Calculated properties

## Ti2Ni4CdGa (space group P4/mmm, No. 123), cell parameters taken from Ti2Ni4InGa
HSEsol results
remark: doubtful: it relaxed to a cell whose proportions differ from the given one's by over 8%
calculated electronic band gap: 0.0 eV

## AlLuO3 (space group R-3c, No. 167)
PBEsol results
calculated electronic band gap: 3.2 eV

## Ga4Se3S2 (space group C2/m, No. 12)
HSE06 results
calculated electronic band gap: 0.0 eV

## MgLa2SiO6 (space group R-3, No. 148)
MACE-MPA-0 (machine-learned potential) results
average volume per atom: 11 Å^3/atom

## Heusler-type Mn3Si, -0.5% equibiaxial strain in (001)
MACE-MPA-0 (machine-learned potential) results
average volume per atom: 11 Å^3/atom
expt.: unstrained Mn3Si (Fm-3m): volume = 11.71 Å³/atom (diffraction)

## Fe3Al2Si (space group P-3m1, No. 164), (0001) biaxial strain, ε_∥ = +2%, ε_⊥ = 0
PBEsol results
net spin moment: 0.2 μB per atom

## YNiCuZn (space group R3m, No. 160), ε_[11-20] = +1%, uniaxial
CHGNet 0.3.0 (machine-learned potential) results
average volume per atom: 17 Å^3/atom

## Sc5PSe4 (space group I4/m, No. 87), pressurized to 4 GPa
r2SCAN results
density of states within about 0.2 eV of the Fermi energy: 0.463 states/eV per atom

## CO2-III (space group Cmce), at 6 GPa
HSE06+D3 results
calculated electronic band gap: 8.4 eV

## YbPt5 (space group P6/mmm, No. 191)
TPSS results
remark: doubtful: the average over energy may be far from the value at the Fermi level itself, and can even change the other way
density of states within about 0.2 eV of the Fermi energy: 0.591 states/eV per atom

## Ba3In2Bi4 (space group C2/m, No. 12), ε_[001] = +1.5%, uniaxial
PET-OMAD-S (machine-learned potential) results
average volume per atom: 38 Å^3/atom

## K2PbBr6 (space group I4/m)
LDA results
average volume per atom: 30 Å^3/atom

## Hf5Pd2 (space group I4/mmm)
PBEsol results
density of states within about 0.2 eV of the Fermi energy: 1.130 states/eV per atom

## ScCuS2O8 (space group C2/m, No. 12)
HSE06 results
calculated E_g (direct): 4.240 eV
median ħω of optical transitions: 13.07 eV

## Mo2V2STe7 (space group P3m1)
r2SCAN+D3(BJ) results
cell parameter a: 3.521 angstrom
unit-cell parameter c: 27.38 angstrom
calculated density: 6.884 g cm⁻³
average nearest-neighbour interatomic distance: 2.657 angstrom

## CaAuAs (space group P-6m2)
r2SCAN results
cell parameter a: 4.363 angstrom
unit-cell parameter c: 4.147 angstrom
calculated density: 7.577 g cm⁻³
average nearest-neighbour interatomic distance: 2.767 angstrom
shortest interatomic distance involving Au: 2.519 angstrom